Within r2SCAN, AgCuB2Se4 [P222_1, No. 17] is found to have a formation energy of -0.14 eV/atom.
Within r²SCAN+rVV10, MgSb2I2 [R-3m, No. 166] is found to have a magnetic moment of 0.00 μB/atom.
Within DD-r²SCANH with spin-orbit coupling, HgSnF6 [P-1] is found to have an excess of the least direct gap over the band gap by DD-r2SCANH of 0.18 eV.
Within DD-r²SCANH with spin-orbit coupling, Zn2HfSe4 [I-4, No. 82] is found to have a calculated band gap of 2.94 eV.
Within r2SCAN, Mg14GeO13 [R-3m, No. 166] is found to have a magnetic moment of 0.00 μB/atom.
Within r²SCAN+rVV10, BiNF [R3m, No. 160] is found to have a plasma frequency along a of 2.19 eV, a plasma frequency along b of 2.19 eV, a plasma frequency along c of 0.55 eV and a highest plasma frequency of any direction of 2.19 eV.
LiAg3Si2O6 [P2_1, No. 4] was studied in r²SCAN+rVV10, where its density equals 5.47 g/cm³, its energy above competing phases equals 41 meV/atom and its cohesive energy equals 5.01 eV/atom.
CuAuSiTe3 [P21] (temperature: 300) was studied in r2SCAN, where its lattice thermal conductivity in its best direction at 300 K by the Boltzmann equation in r2SCAN equals 0.57 W/(m K), its mean lattice thermal conductivity with one isotope of each element at 300 K by the Boltzmann equation in r2SCAN equals 0.52 W/(m K), its share of the heat-carrying phonons' scattering that is by four-phonon collisions at 300 K by the Boltzmann equation in r2SCAN equals 25.7 %, its free path beyond which half of the heat is carried at 300 K by the Boltzmann equation in r2SCAN equals 42.0 nm, its lattice thermal conductivity along a at 300 K by the Boltzmann equation in r2SCAN equals 0.46 W/(m K) and its lattice thermal conductivity along b at 300 K by the Boltzmann equation in r2SCAN equals 0.57 W/(m K).
Bi4Sb2Te3 [P-3m1, No. 164] was studied in r²SCAN+D4 (remark: with spin-orbit coupling), where its energy above competing phases equals 76 meV/atom.
Within Boltzmann equation in the hybrid HSE06, BeGa2O4 [R-3, No. 148] is found to have a share of the lattice thermal conductivity that is tunnelling between modes at 300 K by the Boltzmann equation in HSE06 of 3.00 %, a ratio of the best direction's lattice thermal conductivity to the worst's at 300 K by the Boltzmann equation in HSE06 of 1.65, a lattice thermal conductivity in HSE06 at 300 K in the worst direction of 13.1 W/(m K), a mean width of the phonons, as a share of their frequency, at 300 K by the Boltzmann equation in HSE06 of 0.70 % and a mean lattice thermal conductivity at 300 K by the Boltzmann equation in HSE06 of 15.98 W/(m K).
MgNb2O4 [P6_3/mmc, No. 194] was studied in r2SCAN, where its calculated band gap equals 1.52 eV.
Within HSE06, zirconium(II) bromide [P6_3/mmc, No. 194] is found to have a calculated least direct gap of 1.86 eV.
Within DD-r²SCANH with spin-orbit coupling, Cd7ZnTe8 [F-43m] is found to have a calculated band gap of 1.61 eV.
Within r2SCAN, LiBa4Ge2ON5 [P-1, No. 2] is found to have a density of 5.49 g/cm³, an energy above competing phases of 36 meV/atom and a cohesive energy of 4.38 eV/atom.
Cu7S3Cl4 [Cm, No. 8] was studied in r2SCAN, where its shear modulus equals 17 GPa and its Young's modulus equals 47 GPa.
Within r²SCANh, Rb3NaLuTaO6 [C2, No. 5] is found to have a calculated band gap of 5.15 eV.
LuRuSi3 [P2/m, No. 10] was studied in r2SCAN, where its formation energy equals -0.60 eV/atom.
Within r²SCAN+rVV10, the (10-10) NaGaSnP2 surface [P6_3mc, No. 186] is found to have a surface energy of 0.95 J/m2.
B2AsP [I-42d, No. 122] (carriers: electrons) was studied in PBEsol, with the gap widened to HSE06's, where its electronic permittivity with the gap widened to HSE06's equals 8.7 and its static permittivity with the gap widened to HSE06's equals 8.8.
Ra3SnO [Pm-3m, No. 221] (temperature: 300, bands: hse06) was studied in Boltzmann transport at a constant relaxation time (r²SCAN's bands fitted to HSE06's, with spin-orbit coupling), where its Seebeck coefficient without doping at 300 K equals 10 μV/K.
Sr5Ca4MgTe10 [R3m, No. 160] was studied in r2SCAN, where its volume equals 35.4 Å³/atom.
TiSnO3 [R3m, No. 160] was studied in HSE06, where its assured density-of-states mass of the holes in HSE06 equals 2.31 mₑ.
Hg2ZnS3 [Imm2, No. 44] was studied in r²SCAN+rVV10, where its magnetic moment equals 0.00 μB/atom.
CaCoGe [P4/nmm, No. 129] was studied in r2SCAN, where its shear modulus equals 45 GPa and its Young's modulus equals 110 GPa.
Be2AlF7 [P312, No. 149] was studied in DD-RSH-CAM, where its calculated excess of the least direct gap over the band gap by DD-RSH-CAM equals 0.02 eV.
Zr2CO [I4_1/amd, No. 141] was studied in r2SCAN, where its energy above competing phases equals 64 meV/atom.
L12 TaIr3 [Pm-3m] (spin-orbit: if heavy) was studied in the Boltzmann equation for a metal (r²SCAN, scaled by Ziman's formula, with PBEsol's spin-orbit correction), where its phonon-limited resistivity at 77 K by Ziman's formula in r2SCAN, with any correction for spin-orbit coupling equals 1.38 μΩ cm.
NbGe [Pnma, No. 62] was studied in PBEsol, where its magnetic moment equals 0.00 μB/atom.
In the lab, BaAu (Pnma) shows a volume of 32.83 Å³/atom (diffraction). Within r2SCAN, BaAu [Cmcm] is found to have a volume of 33.7 Å³/atom.
Within r2SCAN, Fe4Zn9 [I-43m] is found to have a bulk modulus of 109 GPa.
Within r2SCAN, the (0001) Sc3GaZr3O12 surface [R3, No. 146] is found to have a surface energy of 1.12 J/m2.
Ag2MgIn4Te4Se4 [P-42m, No. 111] (gap: HSE06, wavelength: 248, period: 100, width: 30, height: 150) was studied in r²SCAN+D4 with the gap of HSE06, with independent particles, where its film's refractive index n at 248 nm equals 2.89 and its film's extinction coefficient k at 248 nm equals 1.48.